First-principles data

crystal & space group & system & method & remark & volume [Å³/atom] & measured \\
\hline
B₂AlAs₃ & Imm2, orthorhombic & - & SevenNet-l3i5 (machine-learned potential) & - & 16.1 & - \\
CuVOTe & P4/nmm, tetragonal & +0.5% biaxial strain in the (001) plane & PBEsol & - & 15.3 & - \\
HfZr₂SiO₈ & C2/m, monoclinic & -3% uniaxial strain along [100] & MS2 & - & 11.2 & - \\
SrCaTi₂O₆ & I4̄2m, tetragonal & -3.6% biaxial strain in the (001) plane & r²SCAN & - & 11.0 & - \\
TiO₂ & P3₁21, trigonal & - & PET-MAD-S 1.6+D3(BJ) (machine-learned potential) & - & 19.6 & TiO2 (P42/mnm): volume 10.41 Å³/atom (diffraction) \\
cubic Cs₂AgSbBr₆ & - & -1% biaxial strain in the (001) plane & r²SCAN & - & 35.0 & - \\
W₂MoReSe₈ & P3m1, trigonal & at 6 GPa & PBE+D3(BJ) & - & 18.0 & - \\
ordered MoSe₁.₅Te₀.₅ & P3m1, trigonal & -2.4% biaxial strain in the (0001) plane & PBE+D3(BJ) & - & 20.0 & - \\
CsCl-type CaTl & Pm3̄m, cubic & - & PBEsol & - & 27.8 & volume 28.47 Å³/atom (diffraction) \\
rock-salt InN & Fm3̄m, cubic & - & PBEsol & - & 12.6 & InN (P63mc): volume 15.39 Å³/atom (diffraction) \\
MoO₃ & Pna2₁, orthorhombic & - & PET-MAD-S 1.6 (machine-learned potential) & - & 13.5 & MoO3 (Pnma): volume 12.69 Å³/atom (diffraction) \\
FeNi & Pm3̄m, cubic & - & PBE & - & 11.6 & FeNi (P4/mmm): volume 11.49 Å³/atom (diffraction) \\
ordered In₀.₅Al₀.₅Sb & P3m1, trigonal & - & PBEsol & doubtful & 31.6 & - \\
ordered W₀.₈Mo₀.₂ & Fmmm, orthorhombic & -1.5% biaxial strain in the (100) plane & PET-MAD-S 1.6 (machine-learned potential) & - & 15.6 & - \\
SrAuBi & P63/mmc & - & PBEsol & - & 29.2 & volume 28.80 Å³/atom (diffraction) \\
CaPb₂Zr₃O₉ & Amm2, orthorhombic & - & MACE-MPA-0 (machine-learned potential) & - & 15.1 & - \\
LuPdIn & P6̄2m, hexagonal & +2% biaxial strain in the (0001) plane & PET-MAD-S 1.6 (machine-learned potential) & - & 20.8 & - \\
Ba2GdSbO6 & Fm-3m & - & PBE+U & - & 15.7 & - \\
Zr2HF & P-4m2 & - & MACE-MPA-0 (machine-learned potential) & doubtful: it relaxed to a cell whose proportions differ from the given one's by over 8% & 14.9 & - \\
ZrC & P63/mmc & - & r²SCAN+rVV10+SOC & - & 13.0 & ZrC (Fm-3m): volume 12.98 Å³/atom (298 K, diffraction) \\
wurtzite AlN & - & - & PBE & - & 10.6 & volume 10.43 Å³/atom (diffraction) \\
CdZn₃SO₃ & Pm, monoclinic & +0.75% biaxial strain in the (001) plane & PET-OMat-S (machine-learned potential) & - & 15.7 & - \\
AuCNS & P6₃mc, hexagonal & - & LDA & - & 20.0 & - \\
trigonal Se & P3221 & -0.5% biaxial strain in the (0001) plane & PBE+D3 & - & 25.7 & unstrained Se (P3121): volume 27.26 Å³/atom (diffraction) \\